Calculated properties

Calculations on MgHgNi₂O₄ (P3̄m1, no. 164) with r2SCAN+U yield a density of 7.73 g/cm³ and an energy above competing phases of 31 meV/atom.
Calculations on Ba₅SrNd₂Fe₄O₁₅ (Cc, no. 9) with r2SCAN+U+rVV10 yield a shear modulus of 52 GPa and a Young's modulus of 132 GPa.
Calculations on Rb2ScSbSe4 (R-3m) with vdW-DF3-opt2 yield a computed band gap of 0.94 eV.
Calculations on LaTiVO₆ (P1̄, no. 2) with r2SCAN meta-GGA yield a computed least direct gap of 2.82 eV.
Calculations on FeCoAl2 (P4/mmm) with r2SCAN meta-GGA yield a largest atomic moment of 2.10 μB, a magnetisation of 0.00 T, a size of the spin polarisation at Fermi level of 0.00 % and a lead of parallel spins over the best other order of -15 meV per magnetic atom.
With r2SCAN+U, we obtain for ZrTiO4 (P-1) a magnetic moment of 0.00 μB per atom.
Calculations on KLiLa₅MoTc₄O₁₈ (Pc, no. 7) with HSE06 hybrid DFT yield a volume of 12.5 Å³ per atom.
Measurements on SbAs (R-3m) find a volume of 25.35 Å³/atom (diffraction). With r2SCAN+rVV10, we obtain for SbAs (Pmna, no. 53) a volume of 27.4 Å³ per atom.
With r2SCAN+rVV10, we obtain for Rh3SbTe5 (Pnma) a volume of 23.7 Å³ per atom.
Calculations on perovskite NaWO₃ with r2SCAN meta-GGA yield a magnetic moment of 0.00 μB per atom.
Calculations on LiVOF₃ (P1̄, no. 2) with r2SCAN+U+rVV10 yield a formation energy of -2.85 eV per atom.
With r2SCAN+rVV10, we obtain for CdGa₂SnAs₄ (I4̄2m, no. 121) a shear modulus of 34 GPa and a Young's modulus of 87 GPa.
Experiment gives CrGa (R-3m) a volume of 13.78 Å³/atom (diffraction). Calculations on CrGa (R3̄m, no. 166) with r2SCAN meta-GGA yield a volume of 14.9 Å³ per atom.
With r2SCAN meta-GGA, we obtain for Zn₂WO₅ (P2₁/c, no. 14) a volume of 11.9 Å³ per atom.
With r2SCAN meta-GGA, we obtain for Eu₂Y₂Se₅ (Pbam, no. 55) (remark: the magnetic order is undecided) a largest atomic moment of 6.85 μB, a magnetisation of 0.00 T, a size of the spin polarisation at Fermi level of 0.00 % and a lead of parallel spins over the best other order of 0.0 meV per magnetic atom.
With HSE06 hybrid DFT, we obtain for Na3RhO2 (Ibam) a computed band gap of 0.00 eV.